Experimentally, PtV3 (Pm-3n) at ambient pressure has a band gap of 0 eV (a metal, no gap). HSE06 gives A15 PtV₃ (Pm3̄n, #223) (at 3 GPa) a theoretical band gap of 0.0 eV. GAM predicts that Mg2Mo4NiRh5 (I4/mmm) (+2% biaxial strain in the (001) plane, other dimensions held) has a density of states within about 0.4 eV of the Fermi level of 0.790 states/eV per atom. r²SCAN predicts that FeGa₃ (P4₂/mnm, #136) (+0.75% uniaxial strain along [100]) has a hole mass (harmonic mean over directions) of 1.530 m_e, an energy relative to the unstrained cell of 0.418 meV/atom and a uniaxial stress, positive in tension of 1.308 GPa. GGA-PBEsol predicts that CdF₆MgRb₂ (Fm3̄m, #225) (-1% biaxial strain in the (001) plane) has a theoretical band gap of 5.1 eV.